MgAuP (P63/mmc), at 4 GPa
functional: HSE06
theoretical electronic band gap: 0.0 eV

Hf5S2Se6Te2 (No. 156)
functional: rev-vdW-DF2
theoretical electronic band gap: 0.0 eV

WTi2S6 (No. 187)
functional: r2SCAN
theoretical electronic band gap: 0.0 eV

Nb11Mo (No. 71), constrained to the V11Mo lattice
functional: r2SCAN+SOC
theoretical electronic band gap: 0.0 eV

Mn3O (No. 182), constrained to the Mn3N lattice
functional: r2SCAN
theoretical electronic band gap: 0.0 eV

α-silver gallium oxide (No. 166), ε_[0001] = +0.8%, uniaxial
functional: TASK
theoretical electronic band gap: 1.6 eV
experiment: unstrained AgGaO2 (3-layer polytype, R-3m): band gap 2.5 eV (powder, diffuse reflectance)

Cd4Be3S6Se (No. 160)
functional: HSE06
theoretical electronic band gap: 2.5 eV

TaNiGa (No. 63)
functional: PBEsol
theoretical electronic band gap: 0.0 eV

NaLiSc2S4 (No. 156), (0001) plane strained biaxially by -4.5%, remaining dimensions unchanged
functional: sX-LDA
theoretical electronic band gap: 1.7 eV

Ir2Ge3 (No. 15)
functional: optB88-vdW
theoretical electronic band gap: 0.0 eV

MnFe4Pd2Ni (No. 123), ε_[100] = +2.4%, uniaxial
functional: r2SCAN
theoretical electronic band gap: 0.0 eV

ordered Cd0.75Zn0.25Se (No. 215)
functional: HSE06
theoretical electronic band gap: 1.7 eV